| crystal | symmetry | case | theory | atomic volume [Å^3/atom] | expt. |
|---|---|---|---|---|---|
| SrTaP2O8 | C2/m | - | PET-OMat-S (machine-learned potential) | 14.1 | - |
| La2S2Se | Immm | - | DFT-r2SCAN | 33.4 | - |
| Pd2Ti | I4/mmm | under uniaxial strain of +2% in the [100] direction | LAK | 16.1 | - |
| Al3Hg3O2SSb3 | Cm | - | DFT-r2SCAN | 27.0 | - |
| MoS4Sn | Amm2 | - | r2SCAN+D3(BJ) | 21.0 | - |
| CuNbO3 | C2/m | +3% biaxial strain parallel to (100) | DFT-r2SCAN | 14.4 | unstrained CuNbO3 (C2/m): volume 13.54 Å³/atom (diffraction) |
| Ta3Se2 | I4/mmm | - | r2SCAN+rVV10 | 19.6 | - |
| rhombohedral Sb | R-3m | +1% biaxial strain in the (11-20) plane | DFT-PBEsol | 30.3 | unstrained Sb (R-3m): volume 30.21 Å³/atom (299 K, diffraction) |